Computed values

Compound	Symmetry	System	Functional	Remark	Result	lab value
In3GaSe3S	P3m1	-	PET-OMat-S+D3(BJ) (machine-learned potential)	-	volume 27 Å³/atom	-
TiMoN2	P-6m2	-0.5% biaxial strain in the (0001) plane	DFT (r2SCAN)	-	volume 10 Å³/atom	-
monoclinic diniobium pentoxide	P2/m	-1% uniaxial deformation along [010]	DFT-PBE	-	volume 14 Å³/atom	unstrained Nb2O5 (C2/c): volume = 11.91 Å³/atom (diffraction)
rhombohedral Sb₂Se₂Te	R3̄m	-	r²SCAN+D3(BJ)	-	formation energy -0.2 eV per atom	-
SrMnSi	P4/nmm	on the lattice of CaMnSi	DFT-PBEsol	-	mean nearest-neighbour (NN) spacing 2.563 Å; mean Sr-site bond distance (CN = 8) 3.103 Å	-
tetragonal InAlP₂ (indium aluminum phosphide)	P4̄m2	-	DFT-PBEsol	-	lowest zone-centre optic mode frequency (negative when imaginary) 96.49 cm⁻¹	-
GeSi2O6	C2	+2.4% uniaxial strain along [100], other dimensions held	DFT-PBEsol	doubtful	hole effective mass m_h* harmonically averaged over directions 3.170 mₑ	-
Al6N2As3Sb	P3m1	-	PET-MAD-S 1.6 (machine-learned potential)	without LO-TO splitting	top zone-centre optical mode 726 cm⁻¹	-
Cu2NiSn	Amm2	-	LDA (VWN)	-	near-Fermi-level density of states (DOS, window half-width ≈ 0.2 eV) 0.435 states/eV per atom	-
orthorhombic Sc₃CoC₄ (scandium cobalt carbide)	Immm	(001) biaxial strain, ε = +1.5%	DFT-PBEsol	-	lattice parameter along the a axis 3.458 Å; lattice parameter b 4.355 Å; lattice constant c 11.74 Å; volumetric mass density 4.541 g/cm3; mean nearest-neighbour (NN) spacing 1.866 Å; shortest Co nearest-neighbour distance 2.042 Å	Sc3CoC4 (high-temperature orthorhombic, Immm): a = 3.395, b = 4.375, c = 11.997 Å (single crystal, 300 K, single-crystal X-ray diffraction, on the paper's own axes)
rhombohedral K₂CaC₂O₆	R3̄m	+3% uniaxial deformation along [11̄00]	DFT-PBEsol	-	lowest zone-centre optic mode frequency (negative when imaginary) 48.22 cm⁻¹; orientationally averaged electronic relative permittivity ε_r,∞ 2.606; n_avg (long-wavelength limit, mean over directions) 1.614	unstrained K2CaC2O6 (R-3m): refractive index = 1.605 (at 589 nm, in the basal plane)
hexagonal SiGe	P6̄m2	-	DFT-PBE	-	volume 22 Å³/atom	-
MnCo	P-6m2	+3% uniaxial strain along [0001], other dimensions held	TPSS	-	calculated energy band gap 0.0 eV	-
Ba2CoS2Br2	I4/mmm	spins ferromagnetic	WC	-	near-Fermi-level density of states (DOS, window half-width ≈ 0.4 eV) 0.599 states/eV per atom; spin polarisation of the electronic states near the Fermi level -80.92 %; largest local magnetic moment (spin contribution) 1.861 μ_B	-
elemental ruthenium	-	-	DFT (r2SCAN)	-	volume 13 Å³/atom	volume = 13.57 Å³/atom (diffraction)
hexagonal ReWSe₂Te₂	P6̄m2	-	DFT (LDA)	-	calculated energy band gap 0.0 eV	-
orthorhombic intermetallic PdNi₂	Immm	-	MACE-MPA-0 (machine-learned potential)	-	volume 13 Å³/atom	-
tetragonal K₅ClBr₄	I4/mmm	-	SevenNet-l3i5 (machine-learned potential)	-	lowest zone-centre optic mode frequency (negative when imaginary) 25.64 cm⁻¹	-
cubic CuAl₂Se₄ (copper aluminum selenide)	Fd3̄m	-	DFT-PBEsol	without LO-TO splitting	top zone-centre optical mode 307 cm⁻¹	-
monoclinic CuGaSSe	Cc	-	HSE06+D3(BJ)-ATM	-	calculated smallest direct gap 1.529 eV	CuGaSSe (I-42d): optical gap = 1.92 eV (absorption)
monoclinic ZrSi₂N₄	P2₁/m	-	DFT-PBEsol	-	calculated smallest direct gap 1.876 eV	-
orthorhombic NbSi₃C₂Ge₂	Amm2	-	PET-OMat-S (machine-learned potential)	doubtful: it relaxed to a cell whose proportions differ from the given one's by over 8%	formation energy 0.3 eV per atom	-
Sc3In2N5	R-3m	+2% uniaxial strain along [0001], other dimensions held	vdW-DF-C09	-	electron effective mass 0.36 mₑ	-
orthorhombic Na₂ZnSe₂ (sodium zinc selenide)	Ibam	-	DFT (LDA)	-	volume 22 Å³/atom	-
orthorhombic TaNb₃As₂N₂	Pmm2	-	PET-OMat-S (machine-learned potential)	-	volume 14 Å³/atom	-
monoclinic LiCrF₅ (lithium chromium fluoride)	P2₁/c	-	DFT (r2SCAN)	-	calculated lowest unoccupied minus highest occupied band energy on the Brillouin-zone sampling grid (can exceed the band gap, 0 if smaller than 0.1 eV) 0.98 eV	-
3C-carborundum	F4̄3m	-	DFT-PBE	without LO-TO splitting	top zone-centre optical mode 775 cm⁻¹	highest zone-centre phonon = 797.5 cm⁻¹ (3C (zinc blende), 292 K, FTIR reflectance)
trigonal AlGaP₂ (aluminum gallium phosphide)	P3m1	6 GPa	GFN1-xTB (tight binding)	-	volume 20 Å³/atom	-
tetragonal BAlN₂	P4̄m2	-	DFT-PBE	-	lowest zone-centre optic mode frequency (negative when imaginary) 425.7 cm⁻¹; orientationally averaged electronic relative permittivity ε_r,∞ 4.825	-
monoclinic AlBNP	Cm	-	PW91	-	near-Fermi-level density of states (DOS, window half-width ≈ 0.2 eV) 0.130 states/eV per atom	-
cubic intermetallic TiMoCo₄	F4̄3m	-	LAK	-	calculated energy band gap 0.0 eV	-
trigonal Cd₂SeTe	P3m1	8 GPa	DFT (LDA)	-	volume strain ε_V -11.24 %	-